First-principles data

compound	symmetry	case	functional	remark	result	experiment
PdS₄U₂	Fdd2	-	BEEF-vdW	-	largest spin moment on one atom 2.049 μB	-
CMgN₂	R3̄m	Se at the Mg position, 25% Se doping	HSE06	-	lattice constant c 14.12 Å; mean distance from the doped site to its 6 nearest neighbours 2.389 Å; change in volume per atom 9.695 %	-
BaPt2As2	I4/mmm	-	HSE06	doubtful: it includes the strain energy of another functional's geometry	energy of formation -0.91 eV per atom	-
ordered Al₀.₅In₀.₂₅Ga₀.₂₅P₀.₇₅Sb₀.₂₅	Amm2	-	GFN1-xTB (tight binding)	-	bulk modulus 72 GPa	-
LaN₂OTa	Pbcm	-	PBEsol	-	shear modulus (Hill average) 99.89 GPa; Young's modulus (Hill average) 259.7 GPa; Poisson's ratio (Hill average) 0.300; longitudinal speed of sound in a polycrystal 6.125 km/s; transverse speed of sound in a polycrystal 3.273 km/s	-
Pd₂S₃	Pmmn	nanosheet, 1-layer-thick film	MS-B86bl	-	electron affinity 4.22 eV	-
LaSe₂	C2/m	As at the Se position (4-fold site), 1/20 substitution	PBEsol	-	lattice constant a 7.205 Å; lattice constant b 13.68 Å; lattice constant c 4.279 Å; mean distance from the doped site to its 4 nearest neighbours 2.996 Å; change in volume per atom -0.085 %	-
Al₃Hf₁₂Mg	P4/mmm	-	r²SCAN+D3(BJ)	-	density of states within about 0.4 eV of the Fermi level 0.754 states/eV per atom	-
Cd₇S₄Se₃	R3m	neutral S vacancy (site 3 of 4), 42-atom cell, μi = μi(pure element)	PBEsol	-	defect formation energy 2.70 eV	-
NbSe₆Te₂W₃	P3m1	As at the Te position (site 1 of 2), 1/6 substitution	HSE12s	-	density of states within about 0.4 eV of the Fermi level 0.331 states/eV per atom	-
Ge₃O₈Zn₂	-	(100) thin film, roughly 10 angstroms thick, using the ordered phase's crystallographic axes, outermost zinc atoms replaced by cadmium	vdW-DF3-opt2	-	calculated band gap 1.64 eV	-
Al₂Ti	Pmmn	-	r2SCAN	-	volume 16.4 Å³ per atom	Al2Ti (Cmmm): volume = 16.09 Å³/atom (diffraction)
ordered In₀.₃₇₅Ga₀.₅Al₀.₁₂₅N	P3m1	neutral Ga vacancy (site 4 of 4), calculated in a cell of 48 atoms	HSE06	-	calculated widest gap near the Fermi level 0.471 eV; calculated gap between filled and empty levels 0.471 eV; net spin moment of the cell 3 μB; largest spin moment on one atom 0.521 μB	-
Ag₇Ga₂Zn₂(0 1 0)	Imm2	slab thickness = 5.9 Å	HSE06	doubtful	density of states within about 0.2 eV of the Fermi level 0.229 states/eV per atom	-
Mo₄W₃(1 1 0)	C2/m	slab thickness = 8.6 Å	r2SCAN	-	surface energy 3.38 J/m²	-
Al	-	(001) film, about 12 Å thick	LDA	-	density of states within about 0.2 eV of the Fermi level 0.440 states/eV per atom	-